DFT results

| Crystal | Space group | System | Method | Average volume per atom [Å^3/atom] | experiment |
|---|---|---|---|---|---|
| TaMo5 | Cmmm | at 10 GPa | DFT-PBEsol | 15.1 | - |
| Ga3Fe2Ti3 | P-62m | - | DFT-HSE06 | 14.2 | - |
| PbHgCu2Te4 | I-42m | - | DFT-PBEsol | 30.3 | - |
| tetragonal silicon disulfide | I-42d | (110) biaxial strain, ε = +0.8% | DFT-PBEsol | 21.8 | unstrained SiS2 (I-42d): volume 21.34 Å³/atom (diffraction) |
| Ru2TaTi | Cmcm | - | DFT-PBEsol | 14.8 | - |
| Cu6SnMoSe4S4 | Imm2 | - | r²SCAN50 | 21.4 | - |
| In3Ir2Ti3 | P-62m | - | DFT-r2SCAN | 17.7 | - |
| NiRuW2 | I4/mmm | - | SevenNet-l3i5 (machine-learned potential) | 14.4 | - |
| SnAgPt2 | Fm-3m | - | DFT-HSE06 | 16.9 | - |
| Al3Co4La | R-3m | - | optB88-vdW | 14.8 | - |
| CrMo3 | Immm | (001) biaxial strain, ε = -1% | SevenNet-0 (machine-learned potential) | 14.9 | - |
| NiAlGe | F-43m | - | DFT-r2SCAN | 14.6 | - |
| YSm2Mg | P4mm | - | DFT-HSE06 | 37.8 | - |
| ZrHf3Ge4Sb4 | I4mm | - | DFT (LDA) | 20.0 | - |
| InAs (indium(III) arsenide) | P4/nmm | - | r²SCAN+D3(BJ) | 24.1 | InAs (F-43m): volume 27.79 Å³/atom (diffraction) |
| GaInAsSb | R3m | - | DFT-HSE06 | 28.8 | - |